DFT results

Within DFT-PBEsol, Co₄ZrTaSi₄ (No. 65) (biaxially strained by -0.8% in the (001) plane) (remark: without LO-TO splitting) is found to have an ω_max(Γ) of 566 cm-1. Within hybrid DFT (HSE06), VTiSiC₃ (No. 156) (P = 3 GPa) is found to have a V/N of 11.3 A^3/atom. SrSiF6 (Fm-3m) was studied in DFT (LDA), where its ε(0) equals 4.1. Within PET-OMat-S (machine-learned potential), Pd₂CuAl (No. 65) is found to have a GH of 51.54 GPa, a Hill Young's modulus EH of 139.1 GPa, a Voigt-Reuss-Hill Poisson ratio ν_VRH of 0.350, a polycrystalline longitudinal sound velocity of 4.977 km/s, a vt (polycrystal) of 2.392 km/s and a Debye temperature ΘD from the average sound velocity of 332.4 K. Within DFT-PBEsol, ordered Sn₀.₅Ge₀.₂₅Si₀.₂₅ (No. 115) is found to have a V/N of 27.8 A^3/atom. Ba2TiSnSe6 (Fm-3m) was studied in mBEEF (remark: doubtful), where its average DOS within approximately ±0.2 eV of the Fermi level equals 0.357 states/eV per atom. scandium monosilicide (No. 62) was studied in DFT-PBEsol, where its room-temperature resistivity equals 18.6 uOhm cm. In experiments on ScSi (Cmcm), the resistivity is 30 μΩ cm (293 K). B20 PtAl (P213) (+1.6% biaxial strain in the (111) plane, other dimensions held) was studied in hybrid DFT (HSE06), where its average DOS within approximately ±0.2 eV of the Fermi level equals 0.164 states/eV per atom, its strain energy Es equals 10.14 meV/atom and its average in-plane stress (σxx + σyy)/2 (tensile > 0) equals 6.775 GPa. Within mBJ, MgMn₃SeSTe₂ (No. 6) (using the MgCd₃SeSTe₂ cell parameters) is found to have a total magnetic moment per atom of 1.88 μB/atom. MnNi₅ (No. 65) was studied in hybrid DFT (HSE06), where its minimum optical phonon frequency ω_min at the Γ point (imaginary modes negative) equals 135.1 cm-1. Within hybrid DFT (HSE06), TiSSe (Pnma) (on the lattice of ZrSSe) is found to have a theoretical minimum direct energy gap of 1.514 eV. Within HISS, HfIr₃ (No. 221) (applied [001]–[110] shear of +0.75%) is found to have a minimum optical phonon frequency ω_min at the Γ point (imaginary modes negative) of 148.6 cm-1. KCa₂InCl₆ (No. 146) was studied in DFT-PBEsol (remark: without LO-TO splitting), where its ω_max(Γ) equals 252 cm-1. Ga₅N₂As₂Sb (No. 160) (biaxially strained by +1% in the (0001) plane) was studied in SevenNet-0 (machine-learned potential), where its V/N equals 20.1 A^3/atom. Within HSE12s, Sr₂Mn₂OSe₂F₂ (No. 139) (P = 12 GPa) is found to have a highest spin moment of any atom of 4.532 μB. Within rev-vdW-DF2, nitrogen (No. 194) (+4.5% [112̄0] uniaxial strain, lateral dimensions fixed) is found to have a theoretical band gap of 6.93 eV. Experimentally, N2 (Pa-3) has an optical gap of 8.5 eV (film, 6 K, VUV absorption). indium monosulfide (No. 194) was studied in sX-LDA, where its minimum optical phonon frequency ω_min at the Γ point (imaginary modes negative) equals 15.29 cm-1. Within HISS, ScPtCu (No. 107) is found to have a theoretical band gap of 0.00 eV. In₃GaAl₂Sb₆ (No. 8) was studied in MACE-MPA-0 (machine-learned potential), where its GH equals 20.67 GPa, its Hill Young's modulus EH equals 53.82 GPa, its largest normal-mode wavenumber at the simulation cell's Brillouin-zone center equals 288.0 cm-1, its excess enthalpy over a mechanical mixture of Cm Ga₂AlSb₃ and Cm In₂AlSb₃ equals -1.591 meV/atom, its Voigt-Reuss-Hill Poisson ratio ν_VRH equals 0.302 and its Vickers hardness predicted by an empirical model equals 3.122 GPa. Within DFT (r2SCAN), Cu₂Au₃Sn (No. 12) (remark: doubtful: it relaxed to a cell whose proportions differ from the given one's by over 8%) is found to have a V/N of 16.6 A^3/atom. Cs3LaSc2S6 (Cm) was studied in PET-MAD-S 1.6+D3(BJ) (machine-learned potential), where its B0 equals 47 GPa. CsClF₆ (No. 166) was studied in DFT (r2SCAN) (remark: doubtful), where its harmonic mean of the directional hole effective masses equals 6.729 m_e. Within BEEF-vdW, ordered PbS₀.₆Se₀.₄ (No. 166) (uniaxially strained by -1.5% along [0001]) is found to have a strain energy Es of 1.013 meV/atom and a longitudinal stress in uniaxial tension (+) or compression (−) of -0.716 GPa. FrOsF₆ (No. 166) was studied in DFT (r2SCAN), where its theoretical band gap equals 2.15 eV. Within hybrid DFT (HSE06), La₂Rh₃Ge (No. 166) (biaxially strained by -3% in the (0001) plane) is found to have a theoretical band gap of 0.00 eV. Ba2CaSiO (C2/m) was studied in DFT (r2SCAN), where its B0 equals 43 GPa. CaCu₄P₂ (No. 166) (biaxially strained by +1% in the (0001) plane) was studied in DFT-PBEsol (remark: without LO-TO splitting), where its ω_max(Γ) equals 295 cm-1. ordered Hg₀.₆Zn₀.₄Se (No. 160) was studied in PET-MAD-S 1.6 (machine-learned potential), where its formation energy from the elements equals -0.47 eV per atom. Mg₂ZrN₂ (No. 164) (uniaxially strained by -2% along [0001]) was studied in DFT (r2SCAN), where its average DOS within approximately ±0.2 eV of the Fermi level equals 0.224 states/eV per atom, its strain energy Es equals 3.982 meV/atom and its longitudinal stress in uniaxial tension (+) or compression (−) equals -4.702 GPa. FeIr₂Cd₃ (No. 123) (using the FeIr₂Al₃ cell parameters) was studied in BEEF-vdW, where its total magnetic moment per atom equals 0.41 μB/atom. Nb10CoRh (C2/m) was studied in hybrid DFT (HSE06), where its theoretical band gap equals 0.00 eV. Within r2SCAN+SOC, Fe₄Al₃ (No. 139) (uniaxially strained by +4.5% along [001]) is found to have a total magnetic moment per atom of 1.34 μB/atom.